Simulation summary

Crystal, Space group, System, Functional, Result, measured
Mg3Cd2HgS6, Cm, "neutral Mg vacancy (site 1 of 3), 36-atom cell", HSE06, calculated maximum gap around the Fermi energy 2.169 eV; calculated electronic gap between occupied and empty levels 0.000 eV; total spin moment per cell 2 μB; largest local magnetic moment (spin contribution) 0.314 μB, -
orthorhombic Cd4HgS5, Imm2, "(100)-oriented surface, 8.3 Å slab", WC, electron affinity (EA) 4.23 eV, -
Mg2Ir5AlB2, P4/mbm, "neutral Ir vacancy (14-fold site), 40-atom cell, from the pure elements", r2SCAN+SOC, defect formation enthalpy ΔH_f 2.00 eV, -
tetragonal Ag7Cu3, P4mm, "(110)-oriented surface, 4.0 Å slab", LDA, density of states within about 0.2 eV of the Fermi energy 0.317 states/eV per atom, -
Heusler MnCo2Ge, -, -, MVS, density of states within about 0.4 eV of the Fermi energy 0.543 states/eV per atom; spin polarization P close to the Fermi level -1.62 %; largest local magnetic moment (spin contribution) 3.317 μB, "ordered moment = 3.6 μB (L21, for Mn)"
rhombohedral Ru3Sn2S2, R-3m, "neutral Sn-on-Ru antisite (Sn_Ru), calculated in a cell of 28 atoms", PBEsol, density of states within about 0.4 eV of the Fermi energy 0.627 states/eV per atom, -
rhombohedral CdS, R3m, -, Stillinger-Weber (force field), mean atomic volume 24.8 Å3/atom, CdS (F-43m): volume = 24.81 Å³/atom (diffraction)
trigonal TiCo2NiSi5, P3m1, "neutral Ni vacancy (V_Ni), 36-atom cell, μ_i = μ_i(pure element)", PBEsol, defect formation enthalpy ΔH_f 2.72 eV, -